Compound	Symmetry	Method	Result	measured
cyclooctasulfur monoxide	No. 8	r2SCAN+D4	V/N 25.4 A^3/atom	S8O (Pca21): volume 23.66 Å³/atom (diffraction)
BiSbTeSe$_2$	No. 160	r2SCAN+D4	E$_f$ -0.27 eV/atom	-
HfTiN$_2$Cl$_2$	No. 25	HSE06	calculated direct band gap 2.02 eV	-
Sb2SeS2	C2	r2SCAN+rVV10	calculated energy gap 0.90 eV	Sb2SeS2 (alloy, Pnma): band gap 1.42 eV (film, optical transmission)